Calculated properties

[DFT-r2SCAN] Ta2CrB2 (P4/mbm): ρ = 12.82 g/cc, E_hull (compound itself excluded from the hull) = -21 meV atom⁻¹, E_coh = 7.08 eV atom⁻¹, electronic density of states at the Fermi level N(E_F) = 0.27 per eV per atom
[DFT-r2SCAN] praseodymium cobalt aluminum oxide Pr2CoAlO6 (R-3): bulk elastic modulus = 208 GPa
[r2SCAN+rVV10] cesium palladium selenide Cs2PdSe4 (Pmna): enthalpy of formation = -0.8 eV atom⁻¹
[DFT-r2SCAN] intermetallic NpGa2 (P4332): ρ = 9.15 g/cc, E_hull (compound itself excluded from the hull) = 200 meV atom⁻¹, E_coh = 3.70 eV atom⁻¹, electronic density of states at the Fermi level N(E_F) = 0.51 per eV per atom
[DFT-r2SCAN] chromium thorium nitride CrTh2N3 (Immm): computed energy gap = 0.0 eV
[DFT-PBE] potassium silver fluoride KAgF4 (I4/mcm): V/N = 18 Å3/atom [measured: volume 16.46 Å³/atom (diffraction)]
[DFT-r2SCAN] FeRh3 (Pm-3m): enthalpy of formation = -0.1 eV atom⁻¹
[DFT-r2SCAN] WMoO4 (P-1): V/N = 11 Å3/atom